Calculated properties

[HSE06] SnP2Se3S3 (space group R3): calculated band gap = 1.52 eV
[optB86b-vdW] hexagonal S4 Ta1 W1 (space group P-6m2, hexagonal): net moment = 0.00 μB/atom
[r2SCAN] tetragonal Mo3 Ta5 (space group P4/mmm, tetragonal): net moment = 0.00 μB/atom
[r2SCAN] B2 RuAl (space group Pm-3m): London penetration depth without defects in r2SCAN, with any correction for spin-orbit coupling = 29 nm, coherence length without defects in r2SCAN, with any correction for spin-orbit coupling = 2599 nm, product of λ and the phonons' mean square energy in r2SCAN, with any correction for spin-orbit coupling = 196 meV², logarithmic mean energy of the phonons that couple in r2SCAN, with any correction for spin-orbit coupling = 19.6 meV
[r²SCAN+rVV10] Ag2HgGeTeSe3 (space group P1), (100) surface: surface energy = 0.35 J/m2
[r²SCAN, harmonic] orthorhombic C1 N2 Ti3 (space group Immm, orthorhombic): lowest optical phonon at Γ (negative if imaginary) by r2SCAN = 241 cm⁻¹, highest phonon at Γ without the LO shift by r2SCAN = 658 cm⁻¹, lowest phonon among the waves that double the cell (negative if imaginary) by r2SCAN = 145 cm⁻¹, most imaginary phonon (negative, or 0 if there is none) by r2SCAN = 0 cm⁻¹, top of the phonon spectrum by r2SCAN = 697 cm⁻¹, mean phonon frequency by r2SCAN = 414 cm⁻¹
[r²SCAN+rVV10] monoclinic LiScW2O8 (lithium scandium tungstate) (space group C2/c, monoclinic): shear modulus = 56 GPa, Young's modulus = 143 GPa
[phonons at Γ and the response to a field (r²SCAN+rVV10)] monoclinic La1 Se6 Y3 (space group P2_1/m, monoclinic): static permittivity, as AMSET was given it = 15.8, polar phonon's effective energy = 28 meV
[r2SCAN] YBCO (Ba2YCu3O7): energy of formation = -2.06 eV/atom; vs expt.: formation enthalpy = -2660 kJ/mol (solution calorimetry)
[a thermal average over PBEsol's bands (fitted to HSE06's)] chalcopyrite silver aluminum diselenide: electrons' conductivity mass on HSE06's bands = 0.177 mₑ
[derived from AMSET without the carriers' screening of phonons (r²SCAN's bands fitted to HSE06's, with spin-orbit coupling), and from the phonons' Boltzmann equation (r²SCAN+rVV10)] orthorhombic Mg2 S2 Se1 Zn1 (space group Cmc2_1, orthorhombic): peak figure of merit with holes at 900 K for the lattice scaled from 300 K = 0.123
[a thermal average over PBEsol's bands (fitted to HSE06's)] orthorhombic Cd1 Mg1 Se2 (space group Pna2_1, orthorhombic), carriers: electrons: electrons' conductivity mass on HSE06's bands = 0.187 mₑ
[r²SCAN+rVV10] orthorhombic Ag2 Ba1 Se4 Si1 (space group I222, orthorhombic): energy of formation = -0.92 eV/atom
[r²SCANh] monoclinic Ca2 Mo1 O5 (space group C2, monoclinic): calculated least direct gap = 4.28 eV, calculated band gap with spin-orbit coupling = 4.18 eV, density = 3.55 g/cm³, energy above competing phases = 73 meV/atom
[r2SCAN] Gd2ZrO5 (space group Cmcm), (110) surface: surface energy = 0.80 J/m2
[Boltzmann equation in PET-MAD, on a structure that the potential relaxed and DFT didn't] tetragonal Al1 Bi3 In2 (space group I-4m2, tetragonal), temperature: 300 (remark: without scattering by electrons; metallic, and in good metals electrons carry most of the heat; the lattice part leaves out scattering by electrons, so may be too high): lattice thermal conductivity along b at 300 K by the Boltzmann equation in a learned potential = 10.05 W/(m K), lattice thermal conductivity along c at 300 K by the Boltzmann equation in a learned potential = 8.15 W/(m K)
[r2SCAN] tetragonal Ca1 Ga1 Ir2 Si1(102) surface (space group P4/nmm, tetragonal): surface energy = 1.59 J/m2
[r2SCAN] orthorhombic Pd5 Sb3 Sr2 (space group Ibam, orthorhombic): energy of formation = -0.76 eV/atom
[linear response in PBEsol] rhombohedral Al2 Mo3 Nb3 (space group R32, rhombohedral): electron-phonon coupling λ = 0.83
[AMSET in r²SCAN with spin-orbit coupling] BaZnAsF (space group P4/nmm), temperature: 300, carriers: electrons, doping: 19: mobility of electrons at 300 K by AMSET = 83 cm²/(V s), Seebeck coefficient with 10¹⁹ electrons per cm³ at 300 K by AMSET = -177 μV/K, peak power factor with electrons at 300 K by AMSET = 8.0 μW/(cm K²)
[r2SCAN] Ca3Fe2Zr2SiO12 (space group I41/acd): bulk modulus = 128 GPa
[r2SCAN] hexagonal Cr4 Fe1 Hf9 (space group P6_3/mmc, hexagonal): volume = 19.2 Å³/atom
[r2SCAN] Os3Ge7 (space group Im-3m), (211) surface: surface energy = 1.25 J/m2
[HSE06 with spin-orbit coupling where it matters, at 300 K] triclinic N3 Sr1 W1 (space group P1, triclinic): density-of-states mass of the electrons in HSE06 = 2.06 mₑ